First-principles data

PBEsol+DMFT predicts that PtCu4Co2Mn (Fmm2, #42) has a maximum long-time d-shell magnetic moment in the paramagnetic phase of 3.722 Bohr magnetons and a largest instantaneous d-shell magnetic moment of 3.839 Bohr magnetons.
PBEsol gives zinc-blende beryllium sulfide (F-43m, #216) (ε_biax = +1.5% in the (111) plane) a calculated direct gap Eg,dir of 5.328 eV.
PBEsol predicts that TaAu (Cmme) has a transverse sound velocity vt of the polycrystalline aggregate of 1.250 km s⁻¹ and a Debye temperature (elastic) of 164.0 K.
r²SCAN+D3(BJ) gives ReMoS4 (P-3m1, #164) (P = 1.5 GPa) a cell length a of 3.170 Å, a unit cell dimension c of 23.80 Å, a ρ_calc of 6.578 g/cc, a mean NN distance of 2.390 Å, a shortest Re–X distance (X in the first shell) of 2.374 Å and a d_max from Re to its first coordination shell of 2.393 Å.
LDA predicts that C29H23OP (Cc) (at 2 GPa) has a calculated Eg of 3.37 eV.
PBEsol gives Zn4AuAgRh6 (I4/mmm, #139) a lowest optical phonon frequency at Γ (imaginary shown as negative) of 61.30 cm^-1.
PBEsol gives copper cobalt tin sulfide (Fmm2, #42) a cell volume per atom of 18.6 A^3/atom. In the lab, Cu2CoSnS4 (I-42m) shows a volume of 19.63 Å³/atom (diffraction).
HSEsol predicts that RhOsSr2O6 (R-3, #148) has a calculated Eg of 1.33 eV.
PBEsol gives MgSnS2 (P4/nmm) (remark: doubtful: the cell is unstable against strain in DFT) an elastic constant C11 of 77.35 GPa, an elastic constant C12 of 17.52 GPa, an elastic constant C13 of 16.28 GPa, an elastic constant C33 of 49.78 GPa and an elastic constant C44 of -19.30 GPa.
vdW-DF2 gives Mo2Ti2C3N (R-3m, #166) a ΔHf of -0.63 eV atom⁻¹.
r2SCAN gives Nb3TiGe2Sn2 (P3m1, #156) a ρ_calc of 7.482 g/cc, a mean NN distance of 2.631 Å, a cell length a of 3.694 Å, a unit cell dimension c of 13.32 Å and a mean distance between the germanium site and the 6 closest atoms of 2.559 Å.
CHGNet 0.3.0 (machine-learned potential) predicts that Sr2LaWO6 (C2/m) (+1% biaxial strain in the (001) plane) has an E(ε) − E(0) of 0.893 meV per atom and an average in-plane stress (σxx + σyy)/2 (tensile > 0) of 0.895 GPa.
r2SCAN predicts that PtNiW2 (Pmmm, #47) has a cell volume per atom of 14.3 A^3/atom.
PBEsol predicts that SnCoRhBaSi (Imm2, #44) has a calculated Eg of 0.00 eV.
PBEsol gives NpN (P63/mmc) a B0 of 158 GPa.
r2SCAN gives V2NbAs (Cmcm, #63) a ρ_calc of 7.475 g/cc, a mean NN distance of 2.506 Å, a cell length a of 3.370 Å, a unit-cell edge length b of 9.442 Å, a unit cell dimension c of 7.531 Å and a mean distance between the arsenic site and the 9 closest atoms of 2.537 Å.
r2SCAN predicts that scheelite-type YVO4 (I41/a) has a ΔHf of -3.31 eV atom⁻¹.
r2SCAN predicts that CuAu6V (P4/mmm, #123) has a cell volume per atom of 16.7 A^3/atom.
MACE-MPA-0 (machine-learned potential) predicts that LuCu7O12 (Im-3) has a longitudinal wave speed cL in a polycrystal of 6.132 km s⁻¹, a transverse sound velocity vt of the polycrystalline aggregate of 2.930 km s⁻¹ and a Debye temperature (elastic) of 458.3 K.
PET-OMat-S (machine-learned potential) predicts that AuFeCaSi2 (I-4m2, #119) (remark: not the ground state) has a B0 of 88 GPa.
vdW-DF-cx predicts that InAgPdPt (Pmmm, #47) has a density of states within about 0.2 eV of the Fermi energy of 0.207 states/eV per atom.
MACE-MPA-0 (machine-learned potential) gives GaCo9Sc2 (P4/mmm, #123) an elastic constant C44 of 73.84 GPa, a Poisson's ratio (Hill) of 0.391, a longitudinal wave speed cL in a polycrystal of 5.105 km s⁻¹, a transverse sound velocity vt of the polycrystalline aggregate of 2.163 km s⁻¹ and a Debye temperature (elastic) of 314.0 K.
r²SCAN+SOC gives Rh2Ru3Sc6 (Immm, #71) a cell volume per atom of 17.7 A^3/atom.
PET-OMat-S (machine-learned potential) gives RuRhCo6 (Pmm2) (-1% biaxial strain in the (001) plane) an E(ε) − E(0) of 2.757 meV per atom and an average in-plane stress (σxx + σyy)/2 (tensile > 0) of -3.803 GPa.